Simulation summary

DFT (r2SCAN) gives CrTe (P42/mmc) an E_form of -0.20 eV/atom.
the RPA on formation and cohesion (on r²SCAN's orbitals) gives Ti2RuCu2 (I4/mmm) a RPA atomization energy per atom of 4.78 eV/atom.
r²SCAN+rVV10 predicts that FeSnAs (Fmmm) has a magnetization M of 0.00 μB/atom.
r²SCAN+U gives LuCoB2O6 (P-1) an E_form of -2.63 eV/atom.
DFT (r2SCAN) predicts that Ca3HfO5 (P21/c) has a volume per atom of 13.5 Å3/atom.
r²SCAN+rVV10 gives TcCCl7 (P-1) a volume per atom of 23.8 Å3/atom.
r²SCAN+U gives calcium ferrite-type NaCrTiO4 a K0 of 159 GPa.
r²SCAN+rVV10 gives IrO3F (P21/c) a volume per atom of 11.8 Å3/atom.
DFT (r2SCAN) predicts that CaFe4C3 (P4/mmm) has a modulus of rigidity of 56 GPa and a tensile modulus of 146 GPa.
DFT (r2SCAN) gives Ba2VO4 (I4/mmm) a density of 6.11 g/cm³, a formation energy ΔEcp relative to the most competing phases of 29 meV atom⁻¹ and an E_coh per atom of 5.83 eV/atom.
r²SCAN+rVV10 gives In2GePo (I-42d) a volume per atom of 33.6 Å3/atom.
DFT (r2SCAN) predicts that InTi4O4 (C2/m) has a volume per atom of 11.5 Å3/atom.
r²SCAN+U gives FeScO3 (P63/mmc) a largest local moment of 3.81 Bohr magnetons, a μ0M of 0.00 T and an energy change from FM to the most stable non-FM ordering of -217 meV per magnetic atom. Measurements on FeScO3 (R3c) find an ordered moment of 3.71 μB (for Fe, 5 K, neutron powder diffraction).
r²SCAN+rVV10 predicts that TiOF2 (Imma) has a density of 3.99 g/cm³ and an E_coh per atom of 5.86 eV/atom. In experiments on TiOF2 (cubic, Pm-3m), the density is 3.09 g/cm³ (X-ray diffraction).
r²SCAN+rVV10 predicts that ZrWS5 (Pc) has an E_form of -1.16 eV/atom.
DFT (r2SCAN) gives Co4MnO8 (P21/c) a density of 6.25 g/cm³, a formation energy ΔEcp relative to the most competing phases of 29 meV atom⁻¹ and an E_coh per atom of 4.91 eV/atom.